When IrCu (R3̄m) is calculated with revTPSS, the calculated band gap is 0.00 eV.
When WSSe (P3m1) (+2.4% biaxial strain parallel to (0001)) is calculated with LDA, the hole mass (harmonic mean over directions) is 0.696 m_e.
When Bi8Te9 (R-3m) (-1% biaxial strain in the (0001) plane) is calculated with PET-OMAD-S+D3(BJ) (machine-learned potential), the energy relative to the unstrained cell is 0.717 meV/atom and the mean in-plane stress, positive in tension is -0.401 GPa.
We ran PBE+D3(BJ) on MoReP2Cl2 (Cm) (-3% biaxial strain in the (100) plane) and found that its longest distance from Mo to its first shell of neighbours is 2.483 Å and its strain normal to the (100) plane is 2.111 %.
We ran PBEsol on ScGeInTe₄ (I4̄m2) and found that its density is 6.123 g/cm³, its mean distance to the nearest neighbour is 2.867 Å, its lattice constant a is 5.892 Å, its lattice constant c is 11.61 Å and its mean distance from the In site to its 6 nearest neighbours is 2.960 Å.
We ran PBEsol on Co2Ni3Si10 (R-3m) (+1.6% biaxial strain in the (0001) plane) and found that its calculated band gap is 0.00 eV.
We ran LDA on ordered Cd₀.₅Hg₀.₅Te (P3m1) (under 2 GPa pressure) and found that its volume is 32.1 Å³ per atom.
We ran PBEsol on ordered Cd₀.₅Zn₀.₅Te (P3m1) and found that its elastic constant C33 is 86.79 GPa and its elastic constant C44 is 14.63 GPa.
When H-lanthanum borate (P2₁/m) (-1% axial strain in the [001] direction) is calculated with PBE+D3, the calculated smallest direct gap is 4.386 eV.
When CeNi₂SiGe (I4mm) ([001]–[110] shear strain: +1.12%) is calculated with SevenNet-l3i5 (machine-learned potential), the energy relative to the unstrained cell is 0.311 meV/atom and the shear stress is 0.544 GPa.
When unstrained GaP (zincblende, F-43m) is measured, the shear modulus is 58 GPa (isotropic polycrystal average), the Young's modulus is 142.9 GPa (isotropic polycrystal average) and the Poisson's ratio is 0.307. We ran PBE on GaP (gallium phosphide) (F4̄3m) (constrained to the InP lattice) (remark: doubtful) and found that its shear modulus (Hill average) is 32.80 GPa, its Young's modulus (Hill average) is 65.54 GPa, its elastic constant C11 is 61.73 GPa, its elastic constant C12 is 1.86 GPa, its elastic constant C44 is 34.86 GPa and its Poisson's ratio (Hill average) is -0.001.
We ran rev-vdW-DF2 on SnReSe₄ (P2/m) and found that its volume is 23.2 Å³ per atom.
When HfNb2CN2 (P-3m1) (on the lattice of TiNb2CN2) is calculated with r2SCAN, the calculated band gap is 0.00 eV.
When AlB₂As₃ (P3̄m1) is calculated with HSEsol, the calculated band gap is 0.00 eV.
As measured, unstrained ZnSnO3 (R-3) has an optical gap of 3.7 eV (at an unstated temperature, by optical absorption). When ZnSnO₃ (zinc metastannate) (R3m) (-1.2% biaxial strain parallel to (0001)) is calculated with HSE06, the calculated band gap is 0.98 eV.
When PbZrO₃ (lead zirconate) (Amm2) is calculated with CHGNet 0.3.0 (machine-learned potential), the energy relative to the Pm-3m structure is -45.49 meV/atom.